{"formula": "Ag2Cd", "sg": "I4/mmm, #139", "case": "(001) plane strained biaxially by -0.75%", "xc": "PET-OMAD-S (machine-learned potential)", "V/N [Å3/atom]": 17.6}
{"formula": "TaRuRhAl", "sg": "P4mm, #99", "xc": "PET-OMat-S (machine-learned potential)", "V/N [Å3/atom]": 14.8}
{"formula": "CuMnV2Te7", "sg": "C2, #5", "xc": "PET-OMat-S (machine-learned potential)", "remark": "doubtful: it relaxed to a cell whose proportions differ from the given one's by over 8%", "V/N [Å3/atom]": 29.8}
{"formula": "8H-ZnS", "sg": "P63mc, #186", "xc": "GGA-PBE", "V/N [Å3/atom]": 20.2, "expt.": "volume 19.71 Å³/atom (8-layer polytype, diffraction)"}
{"formula": "6R-CaSi2", "xc": "GGA-PBEsol", "V/N [Å3/atom]": 21.3, "expt.": "CaSi2 (P-3m1): volume 22.25 Å³/atom (diffraction)"}
{"formula": "Pt4GeSi3", "sg": "P21/m, #11", "case": "P = 10 GPa", "xc": "GGA-PBE", "V/N [Å3/atom]": 14.4}
{"formula": "Sn3SiO8", "sg": "P3m1", "xc": "SevenNet-l3i5 (machine-learned potential)", "V/N [Å3/atom]": 25.9}
{"formula": "Sr2TiSnO6", "sg": "P4/mmm, #123", "case": "P = 9 GPa", "xc": "rigid-ion Morse (force field)", "V/N [Å3/atom]": 12.1}